Calculated properties

Formula, Symmetry, Case, Method, Remark, Result, experiment
PdCu3Ca2Ge2P2, C2, biaxially strained by +1.6% in the (001) plane, SevenNet-0 (machine-learned potential), -, volume per atom 17 A^3/atom, -
Si2H2Cl4, P21/c, +0.5% uniaxial strain along [001], LDA, -, effective mass of electrons 1.63 m0, -
AlInPAs, P3m1, -1.5% uniaxial strain parallel to [1-100], GGA-PBEsol, -, calculated Eg (direct) 0.725 eV, -
InPd4Ni, Cmmm, pressure: 3 GPa, HSE, -, volume per atom 15 A^3/atom, -
Na2InGaTe4, I-42m, -, PET-OMAD-S (machine-learned potential), -, enthalpy of formation -0.5 eV per atom, -
Ba2Y2O5, C2/m, -, vdW-DF2, -, hole effective mass (harmonic mean over directions) 1.415 m0, -
CI3F, Pnma, -, HSE06+D3(BJ), -, calculated Eg (direct) 2.848 eV, -
TiS2O6, P-3m1, -, SevenNet-l3i5+D3(BJ) (machine-learned potential), -, enthalpy of formation -1.8 eV per atom, -
Ni2CaO3, Immm, -, r²SCAN, -, maximum local spin moment 1.658 μB, -
TiHfGe2O8, C2/m, -, MN15-L, -, calculated Eg (direct) 2.459 eV, -
TcPt3O6, Cmmm, -, GGA-PBEsol, -, volume per atom 11 A^3/atom, -
NiPt4Mn3, Cmmm, +1.2% uniaxial strain parallel to [100], PBEsol+DMFT, -, largest persistent d-electron local moment in the paramagnet 3.781 μB; maximum instantaneous local moment of a d shell 3.912 μB, -
SnAlMn, P4/nmm, -, GGA-PBEsol, doubtful, degree of spin polarisation around EF -21.41 %, -
HfMnC, P-62m, -, GGA-PBEsol, -, enthalpy of formation -0.5 eV per atom, -
Ni2MnMo, I4/mmm, -, OFR2, doubtful, net magnetic moment μ 0.5 μB per atom, -
C5H11NO2, P2_1/c, pressure: 2 GPa, rVV10, doubtful: two programs disagree under rVV10, effective mass of electrons 3.33 m0, -
Ge2TeSe6, C2/m, "biaxially strained by +1.6% in the (010) plane, cell otherwise fixed", OFR2, -, calculated energy gap 0.0 eV, -
InAlGa2Cu4Pd4Ti4, I-42m, -, LDA, -, average DOS within approximately ±0.4 eV of the Fermi level 0.489 states/eV per atom, -
Ni3Pt2Co2, C2/m, -, HSE, doubtful: it relaxed to a cell whose proportions differ from the given one's by over 8%, volume per atom 13 A^3/atom, -
VNb2ZrN4, P2/m, spins antiparallel between neighbouring (100) planes, r²SCAN, -, volume per atom 11 A^3/atom, -
ZnLaPO, R-3m, -, mBEEF, -, calculated Eg (direct) 1.576 eV, ZnLaPO (P4/nmm): band gap 1.5 eV (approximate)
Ca3Ni7SiGe, R3m, -, GGA-PBEsol, -, volume per atom 15 A^3/atom, -
C34H42N6NiS4, P-1, -, r2SCAN+D3(BJ), -, volume per atom 10 A^3/atom, "volume 10.96 Å³/atom (296 K, diffraction)"
yttrium monoselenide, Pm-3m, -, MS0, -, volume per atom 22 A^3/atom, YSe (Fm-3m): volume 23.76 Å³/atom (diffraction)
Sn2Mn2Lu, I4/mmm, -, GGA-PBEsol, not the ground state, net magnetic moment μ 0.0 μB per atom, -
Cs2TeCl4I2, I4/m, -, vdW-DF3-opt1, -, volume per atom 35 A^3/atom, -
Ga2MoSbO8, Cmmm, -, HSE, not the ground state, net magnetic moment μ 0.1 μB per atom, -
Hf4CuAl, P4/mmm, -, optB88-vdW, -, average DOS within approximately ±0.2 eV of the Fermi level 0.785 states/eV per atom, -
TlCdCsP2, C2/m, -, r²SCAN, -, effective mass of electrons 0.16 m0, -
Sc2FeIr2CoAl2, P-4m2, -, HSE, -, average DOS within approximately ±0.2 eV of the Fermi level 0.351 states/eV per atom; degree of spin polarisation around EF -27.58 %; maximum local spin moment 1.726 μB, -
GaNi8Gd2Ge, Immm, -, PET-OMat-S (machine-learned potential), -, bulk modulus 134 GPa, -
ZnGe2O5, C2/c, -, GGA-PBEsol, -, enthalpy of formation -1.6 eV per atom, -